Calculated properties

Pd3Si2 in R-3m by HSE06 → cell volume per atom 14.3 Å³ per atom
Pt2AgGa in P4/mmm by AM05 → cell volume per atom 15.1 Å³ per atom
rhombohedral dibismuth triselenide in R-3m, ε_[0001] = -1.5%, uniaxial by PET-OMAD-S+D3(BJ) (machine-learned potential) → cell volume per atom 26.5 Å³ per atom; vs expt.: unstrained Bi2Se3 (R-3m): volume 28.38 Å³/atom (diffraction)
BaIrNiCu in R3m, +1.6% biaxial strain in the (0001) plane by HISS → cell volume per atom 21.3 Å³ per atom
HfPbGe2O8 in P2/m by r2SCAN → cell volume per atom 11.3 Å³ per atom
La2H2Te2SeS in Pm by HSE06 → cell volume per atom 27.2 Å³ per atom
SnGeSi4 in P3m1, ε_[0001] = -1.6%, uniaxial by PBEsol → cell volume per atom 22.4 Å³ per atom
LaZnGa in P6_3/mmc by HSEsol → cell volume per atom 22.9 Å³ per atom
AuIn5S4Se4 in P-42m by PET-OMat-S (machine-learned potential) → cell volume per atom 28.5 Å³ per atom
Zr3TaC2N2 in R-3m, +3% biaxial strain in the (0001) plane by r2SCAN+D3(BJ)-ATM → cell volume per atom 12.4 Å³ per atom
SrNbNO2 in I4cm by HSE06 → cell volume per atom 13.4 Å³ per atom
SrAg2GaAl in Imm2 by r2SCAN+D3(BJ) → cell volume per atom 21.7 Å³ per atom
Co5Ga in Cmmm by MACE-MPA-0 (machine-learned potential) → cell volume per atom 11.4 Å³ per atom
SiS2 in P42/nmc by LDA → cell volume per atom 19.8 Å³ per atom; vs expt.: SiS2 (I-42d): volume 21.34 Å³/atom (diffraction)
In3AsS2Se4 in Cm by HSE06+D3(BJ) → cell volume per atom 22.7 Å³ per atom
KAgZrF6 in P312, at 5 gigapascals by PBEsol → cell volume per atom 15.6 Å³ per atom